Within EAM (force field), MoW<sub>4</sub>Ta<sub>5</sub> (space group #123) (-3% uniaxial strain along [110]) is found to have a mean atomic volume of 16.6 A^3/atom.
Within HISS, CrB-type zirconium monosilicide (-3% uniaxial strain along [001]) is found to have a mean atomic volume of 17.1 A^3/atom. As measured, unstrained ZrSi (Cmcm) has a volume of 17.49 Å³/atom (diffraction).
Within MACE-MPA-0 (machine-learned potential), MnMoWV (space group #131) (-0.5% uniaxial strain along [001]) is found to have a mean atomic volume of 14.3 A^3/atom.
Ru<sub>2</sub>La<sub>3</sub>Ge<sub>3</sub> (space group #12) (+1% biaxial strain in the (010) plane) was studied in DFT-PBEsol, where its mean atomic volume equals 22.8 A^3/atom.
Sn<sub>2</sub>Cu<sub>2</sub>AgAu<sub>2</sub> (space group #12) was studied in PET-OMAD-S (machine-learned potential), where its mean atomic volume equals 17.7 A^3/atom.
Within DFT-r2SCAN, wolframite-type magnesium tungsten oxide (-0.5% biaxial strain in the (001) plane) is found to have a mean atomic volume of 10.9 A^3/atom. Measurements on unstrained MgWO4 (P2/c) find a volume of 10.98 Å³/atom (diffraction).
Cr3B4 (space group Immm) (at 8 GPa) was studied in DFT-r2SCAN, where its mean atomic volume equals 7.7 A^3/atom. In the lab, Cr3B4 (Immm) at ambient pressure shows a volume of 8.20 Å³/atom (diffraction).
Within DFT-r2SCAN, Al<sub>6</sub>W<sub>2</sub>Nb (space group #21) (at 6 GPa) is found to have a mean atomic volume of 15.1 A^3/atom.